DFT results

Compound, Symmetry, Case, Method, Remark, Result, expt.
KTiSn₂O₆, Amm2, -, revTPSS, -, density of states within about 0.2 eV of the Fermi energy 0.209 states/eV per atom, -
CuF2, Pbca, -, SevenNet-l3i5 (machine-learned potential), not the ground state; doubtful: it includes the strain energy of another functional's geometry, E_form -1.5 eV atom⁻¹, "CuF2 (monoclinic, P21/c): formation enthalpy = -538.9 kJ/mol (298 K)"
L12 Ag3Au, Pm-3m, -, PBEsol, without LO-TO splitting, highest optical phonon frequency at Γ 188 cm-1, -
InTe (indium monotelluride), P6̄m2, -, GW (G₀W₀@PBEsol), -, calculated energy band gap 0.6 eV, "InTe (I4/mcm): band gap = 0.22 eV (polycrystal, optical absorption)"
ScAlN2, R-3m, -, PBE, -, "calculated direct gap E_g,dir 2.553 eV", -
BaSb₂O₆ (barium antimonate), P3̄1m, +0.8% (0001) biaxial strain, PBEsol, -, lattice parameter a 5.390 angstrom; unit-cell parameter c 5.731 angstrom; mass density 5.491 g cm⁻³; ⟨d_NN⟩ 2.096 angstrom; shortest bond length from O to its first coordination sphere 2.019 angstrom; maximum first-shell O–neighbour separation r_max 2.019 angstrom, "unstrained BaSb2O6 (P-31m): a = 5.304, c = 5.76 Å (lower of two quoted experimental values)"
CoNiO4, -, sheet, PBEsol, -, net magnetization 0.2 μB/atom, -
CoCu, Fd3̄m, -, PBE, doubtful: it includes the strain energy of another functional's geometry, total energy with respect to the R3̄m-ordered phase -5.625 meV per atom, -
LiMg14BiO16, P4/mmm, -2% biaxial strain in the (001) plane, PBEsol, -, strain energy E_s 8.502 meV per atom; mean in-plane stress σ_∥ (positive = tensile) -6.879 GPa, -
SnP₃ (tin triphosphide), R3̄m, -, PET-OMat-S (machine-learned potential), -, frequency of the lowest Γ-point optical mode (negative values denote imaginary frequencies) 70.10 cm-1, -
h-BN, P63/mmc, +2.4% uniaxial strain along [11-20], non-SCC DFTB+LJ (tight binding), doubtful, harmonic mean of the directional hole effective masses 0.989 mₑ, -
K₃Bi (potassium bismuthide), Fm3̄m, at 2 gigapascals, PBE, -, V/N 36 A^3/atom, K3Bi (P63/mmc) at ambient pressure: volume = 45.17 Å³/atom (diffraction)
ordered Hf₀.₆Ti₀.₄N, C2/m, +0.75% (100) biaxial strain, PET-OMAD-S (machine-learned potential), -, strain energy E_s 1.785 meV per atom; mean in-plane stress σ_∥ (positive = tensile) 3.550 GPa, -
RuIr5, C2/m, "-3.6% uniaxial strain along [001], other dimensions held", r2SCAN, -, density of states within about 0.2 eV of the Fermi energy 0.767 states/eV per atom; strain energy E_s 45.60 meV per atom; uniaxial normal stress (compression negative) -30.58 GPa, -
ordered In₀.₂₅Al₀.₇₅P₀.₅As₀.₅, Pmm2, "uniaxial strain ∥ [100]: +1.6%, transverse dimensions constant", GLLB-SC, -, average electron effective mass 0.32 mₑ, -
Zr3Si3N8, R-3m, +1% uniaxial strain along [11-20], PBEsol, -, average electron effective mass 0.50 mₑ, -
ordered Si₀.₅Ge₀.₅, R3̄m, +2% (0001) biaxial strain, PBE, without LO-TO splitting, highest optical phonon frequency at Γ 446 cm-1, "Si0.5Ge0.5 (diamond-type random alloy, Fd-3m): highest zone-centre phonon = 490 cm⁻¹ (film, 300 K, Raman scattering)"
In₃P₂As, P3m1, -, GFN1-xTB (tight binding), -, Voigt–Reuss–Hill shear modulus 20.83 GPa; Young's modulus (Voigt–Reuss–Hill average) 56.24 GPa; elastic tensor component C11 94.46 GPa; elastic tensor component C12 48.64 GPa; elastic tensor component C13 43.36 GPa; elastic tensor component C33 101.5 GPa, -
Sc, Im-3m, -, RPBE, -, elastic tensor component C44 32.34 GPa; Poisson's ratio ν_H in the Hill approximation 0.377, "Sc (P63/mmc): Poisson's ratio = 0.268 (single crystal, Hill average of measured single-crystal constants)"
In₃SbAs₂, Imm2, -, PBE, -, V/N 32 A^3/atom, -
indium antimonide-I, -, "ε_biax = +3% in the (001) plane, all other strains zero", PBEsol, -, strain energy E_s 16.93 meV per atom; mean in-plane stress σ_∥ (positive = tensile) 2.453 GPa, -
AlTaCSi, R3m, -, PET-OMat-S (machine-learned potential), -, Voigt–Reuss–Hill shear modulus 82.96 GPa; Young's modulus (Voigt–Reuss–Hill average) 212.3 GPa; elastic tensor component C11 282.9 GPa; elastic tensor component C12 110.3 GPa; elastic tensor component C13 92.18 GPa; elastic tensor component C33 289.5 GPa, -
SnSSe, P2/m, "uniaxial strain ∥ [001]: +3%, transverse dimensions constant", MACE-MPA-0+D3(BJ) (machine-learned potential), -, frequency of the lowest Γ-point optical mode (negative values denote imaginary frequencies) 62.48 cm-1, -
K2SnBr6, P21/c, -1.5% biaxial strain in the (001) plane, PBEsol, -, calculated energy band gap 1.7 eV, -